Simulation summary

Formula & Space group & Case & Functional & Result & observed \\
\hline
In$_4$BAs$_3$Sb$_2$ & R3m & +1% (11$\bar{2}$0) biaxial strain & DFT (r2SCAN) & c-axis lattice parameter 53.45 Å; theoretical density 5.539 g/cm³; average nearest-neighbor distance 2.558 Å; shortest Sb–X distance (X in the first shell) 2.295 Å; first-shell Sb bond distance (max.) 2.868 Å; lattice strain perpendicular to the (11$\bar{2}$0) planes -0.778 % & - \\
beta-germanium nitride & - & +2% (11$\bar{2}$0) biaxial strain & hybrid DFT (HSE06) & c-axis lattice parameter 3.136 Å; theoretical density 5.181 g/cm³; average nearest-neighbor distance 1.841 Å; shortest Ge–X distance (X in the first shell) 1.834 Å; first-shell Ge bond distance (max.) 1.860 Å; lattice strain perpendicular to the (11$\bar{2}$0) planes -1.598 % & unstrained Ge3N4 (P63/m): a = 8.038, c = 3.074 Å (powder); unstrained Ge3N4 (hexagonal): density 5.25 g/cm³ (powder, 298 K) \\